DFT results

Q: What does RPBE give for Co3O4 [Fd-3m] (remark: the highest polar mode's)?
A: The Γ-point TO mode frequency is 566 cm⁻¹.

In experiments on TlGaSe2 (C2/c), the volume is 28.00 Å³/atom (diffraction).
Task: estimate the vdW-DF-cx result for monoclinic TlGaSe2 [C2/c, no. 15] (remark: it relaxed far from the starting structure).
Answer: volume 27 Å³ per atom

In experiments on MoSi2 (I4/mmm), the volume is 13.42 Å³/atom (diffraction).
Task: estimate the r²SCAN+rVV10 result for α-MoSi2 [I4/mmm, no. 139].
Answer: volume 13 Å³ per atom

Task: estimate the r²SCAN result for BeAl6O10 [P21/c].
Answer: cohesive energy 6.43 eV/atom

Q: What does r²SCAN+D4 give for Mo2S3 [P21/m]?
A: The Mo spin magnetic moment ms is 0.10 μ_B.

Q: What does revPBE give for BaDy2CuO5 [Pnma] (remark: 4f moments left out)?
A: The Cu spin magnetic moment ms is 0.54 μ_B.

Experimentally, MgWO4 (P2/c) has a bulk modulus of 144 GPa (single crystal, high-pressure single-crystal diffraction of Macavei and Schulz).
Task: estimate the PBE+D3 result for wolframite-type MgWO4 [P2/c].
Answer: bulk modulus B0 141 GPa

Q: What does PBE0 give for cubic NaClO3?
A: The calculated minimum direct energy gap is 8.44 eV.